CaIr3Sn2 (#191) was studied in r2SCAN, where its mean net atomic charge of Ca from Bader analysis equals 1.48 e, its mean net atomic charge of Ir from Bader analysis equals -0.93 e and its mean net atomic charge of Sn from Bader analysis equals 0.65 e.
Within r2SCAN, CuSO4 (#62) is found to have a maximum integrated spin magnetization within an atomic sphere of 0.71 Bohr magnetons, an average spin splitting in the highest 1 eV of occupied states of 0.019 eV, a mean spin splitting ⟨ΔE_s⟩ of the empty bands (lowest 1 eV) of 0.009 eV and an energy change from the most favourable altermagnetic order to the most favourable competing order of 1.5 meV per magnetic atom. In experiments on it, the ordered moment is 1 μB (for Cu, roughly, by neutron diffraction).
Within r2SCAN, Sc2Mg8Ag (#123) is found to have a distance between the nearest magnesium and silver atoms of 2.82 angstrom, a shortest Mg–Mg distance of 3.00 angstrom and a distance between the nearest scandium and magnesium atoms of 3.11 angstrom.
SmRh3 (#194) was studied in r2SCAN, where its Sm 5d contribution to N(E_F) in states per eV per Sm atom equals 0.31 and its Rh 4d contribution to N(E_F) in states per eV per Rh atom equals 0.89.
Within HSE06, HfOsIrGa (#216) is found to have a computed bandgap energy of 0.51 eV.
AgRhF7 (#62) was studied in r2SCAN, where its maximum integrated spin magnetization within an atomic sphere equals 0.99 Bohr magnetons and its energy change from the most favourable altermagnetic order to the most favourable competing order equals -7.9 meV per magnetic atom.
Rh5Pt7 (#12) was studied in r2SCAN, where its abs(m_spin) on Pt (SOC) equals 0.23 Bohr magnetons and its net spin moment with SOC equals 4.37 μB per formula unit.
Within r2SCAN, LiHgPu2O8 (Cmmm) is found to have an electron DOS mass m_de of 2.7 m₀, a N_c at 300 K of 1.1e+20 per cm³, an E(next same-spin CB) − E(lowest CB) of 0.51 eV, an absolute energy difference between the majority- and minority-spin conduction band edges of 0.65 eV, a hole eff. mass of 0.66 m₀ and a m_h* (DOS) of 3.1 m₀.
C5H10N2S5 (#2) was studied in r2SCAN+rVV10, where its number of electrons in occupied 3p states per S atom equals 4.0 and its sulfur 3p band centre (filled states only, valence band top at zero) equals -2.28 eV.
Within r2SCAN, La6Rh3Au (#11) is found to have a mean net atomic charge of La from Bader analysis of 1.20 e, a mean net atomic charge of Rh from Bader analysis of -1.87 e and a mean net atomic charge of Au from Bader analysis of -1.63 e.
Within r2SCAN+rVV10, C10H12CuN4O4 (#14) is found to have a number of electrons in occupied 3d states per Cu atom of 9.3, a copper 3d band centre (filled states only, valence band top at zero) of -2.28 eV, a number of electrons in occupied 2p states per C atom of 2.6, a carbon 2p band centre (filled states only, valence band top at zero) of -5.18 eV, a number of electrons in occupied 2p states per O atom of 4.7 and an oxygen 2p band centre (filled states only, valence band top at zero) of -3.58 eV.
Ba3Pt7Ag2 (#166) was studied in r2SCAN, where its number of electrons in occupied 5p states per Ba atom equals 6.0, its E_F-referenced center of mass of the occupied Ba 5p partial DOS equals -13.39 eV, its number of electrons in occupied 5d states per Pt atom equals 9.2, its E_F-referenced center of mass of the occupied Pt 5d partial DOS equals -2.80 eV, its number of electrons in occupied 4d states per Ag atom equals 9.8 and its E_F-referenced center of mass of the occupied Ag 4d partial DOS equals -4.86 eV.